DFT results

Hf2S3Se (P3m1, No. 156), biaxial ε∥ = -3%, (0001) plane by PBE+D3(BJ) => strain normal to the (0001) plane 1.081 %
24R-SiC, -0.75% axial strain in the [0001] direction by Tersoff (force field) => volume 10 Å³/atom; vs observed: unstrained SiC (24-layer polytype, R3m): volume 10.37 Å³/atom (diffraction)
Ga2PAs (P2_13, No. 198) by PBE => calculated band gap 0.0 eV; vs observed: GaP0.5As0.5 (alloy, F-43m): band gap 2.05 eV
BN, freestanding sheet, in-plane strain: +2%, biaxial by PBE (remark: without LO-TO splitting) => top optical phonon 1234 cm-1
Re2S2SeTe (P3m1) by PBE => density of states within about 0.2 eV of the Fermi level 0.798 states/eV per atom
Hg2MgS2Se (P3m1, No. 156) by SCAN (remark: doubtful: it includes the strain energy of another functional's geometry) => energy of formation -0.7 eV/atom
gallium aluminum antimonide (GaAlSb2) (F-43m, No. 216) by PBE => energy relative to the P-4m2 order -0.761 meV/atom
HfZrO4 (Pmmn), +1.5% biaxial strain in the (001) plane, other dimensions held by PBEsol (remark: doubtful) => hole mass (harmonic mean over directions) 1.435 m_e